First-principles data

Formula	Symmetry	Case	Method	Remark	Result	measured
ClF	P2$_1$/c, #14	-	PET-OMat-S+D3(BJ) (machine-learned potential)	doubtful: it relaxed to a cell whose proportions differ from the given one's by over 8%	volume per atom 19.4 A^3/atom	-
ordered Sn$_{0.25}$Si$_{0.75}$	P-6m2, #187	-	M06-SX	-	calculated band-gap energy 0.00 eV	-
Zr$_3$NbC$_2$N$_2$	P-6m2, #187	-	DFT (PBEsol)	-	bulk modulus B 265 GPa	-
Hf$_2$CrIn	P4/mmm, #123	-	DFT (PBEsol)	-	Debye temperature Θ$_D$ from the average sound velocity 267.7 K	-
Sc$_2$RuIn	P4/mmm, #123	at 6 GPa	PET-OMAD-S (machine-learned potential)	-	volume per atom 17.7 A^3/atom	Sc2RuIn (P4/mmm) at ambient pressure: volume = 19.23 Å³/atom (293 K, diffraction)
AlP	Cmc21	-	hybrid DFT (HSE06)	-	calculated band-gap energy 2.66 eV	AlP (F-43m): band gap = 2.49 eV (300 K, indirect)
Zn$_3$HgW$_2$O$_8$	P1, #1	-2.4% uniaxial strain along [001]	hybrid DFT (HSE06)	-	calculated direct gap E$_g$,dir 1.961 eV	-
Ta$_2$Zr$_5$	I4/mmm, #139	-	DFT (PBEsol)	without LO-TO splitting	highest optical phonon frequency at Γ 183 cm-1	-
HfPtSi	F-43m	-	DFT (PBEsol)	doubtful: two programs disagree under PBEsol	average κ$_L$ at 300 K 26.50 W/(m K); orientation-averaged phonon thermal conductivity at 300 K for isotopically pure material 27.33 W/(m K)	-
CaScZn4	Pmmm	+2% biaxial strain in the (001) plane	hybrid DFT (HSE06)	-	frequency of the lowest Γ-point optical mode (negative values denote imaginary frequencies) 79.45 cm-1	-
La$_3$In$_2$	Immm, #71	-1.2% biaxial strain in the (010) plane	DFT (r2SCAN)	-	N(E) within ~0.2 eV of E$_F$ 0.752 states/eV per atom; total energy per atom referenced to zero strain 1.905 meV per atom; direction-averaged in-plane stress σ$_{ip}$ (positive for tension) -0.858 GPa	-
BaCdF$_4$	Cmc2$_1$, #36	-	r2SCAN+D3(BJ)	doubtful: it includes the strain energy of another functional's geometry	enthalpy of formation -3.32 eV per atom	-
ordered Ga$_{0.5}$Al$_{0.5}$N	P-4m2, #115	at 5 GPa	DFT (PBEsol)	-	frequency of the lowest Γ-point optical mode (negative values denote imaginary frequencies) 161.4 cm-1; average κ$_L$ at 300 K 118.6 W/(m K); κ$_{ph}$(300 K) perpendicular to the c axis 137.7 W/(m K); lattice thermal conductivity in the c direction at 300 K 80.42 W/(m K); orientation-averaged phonon thermal conductivity at 300 K for isotopically pure material 127.9 W/(m K)	-
Co$_2$AlSi	Fm-3m, #225	+1.6% biaxial strain in the (110) plane, other dimensions held	DFT (PBEsol)	-	frequency of the lowest Γ-point optical mode (negative values denote imaginary frequencies) 215.0 cm-1	-
LaAl$_2$B$_2$	P-3m1, #164	-	hybrid DFT (HSE06)	-	enthalpy of formation -0.16 eV per atom	-
CsK$_2$P	Fm-3m, #225	-	DFT (LDA)	-	volume per atom 30.6 A^3/atom	-
LuTaN$_2$O	Ima2, #46	-	hybrid DFT (HSE06)	-	calculated direct gap E$_g$,dir 2.402 eV	-
PdPtZn$_{10}$	C2/m, #12	-	hybrid DFT (HSE06)	-	enthalpy of formation -0.29 eV per atom	-
PbO$_2$	I4/m, #87	-3% uniaxial strain along [110]	DFT (PBEsol)	-	frequency of the lowest Γ-point optical mode (negative values denote imaginary frequencies) 45.76 cm-1	-
BaZrPt	P4/nmm, #129	-	MACE-MPA-0 (machine-learned potential)	-	frequency of the lowest Γ-point optical mode (negative values denote imaginary frequencies) 43.14 cm-1	-
Y$_3$ZrTi$_2$N$_6$	C2/m, #12	-	WC	-	N(E) within ~0.4 eV of E$_F$ 0.321 states/eV per atom	-
NaVCl$_6$	R-3, #148	-	DFT (LDA)	doubtful: it relaxed to a cell whose proportions differ from the given one's by over 8%	conduction-band effective mass 1.46 m_e	-
Pb$_3$SnSeTe$_3$	P4/mmm, #123	+1% biaxial strain in the (001) plane	PET-OMat-S (machine-learned potential)	-	total energy per atom referenced to zero strain 2.088 meV per atom; direction-averaged in-plane stress σ$_{ip}$ (positive for tension) 0.973 GPa	-
Au$_{2}$MgMnN$_{2}$Ni$_{4}$	I4/mmm, #139	-	WC	not the ground state; doubtful: it includes the strain energy of another functional's geometry	enthalpy of formation -0.24 eV per atom	-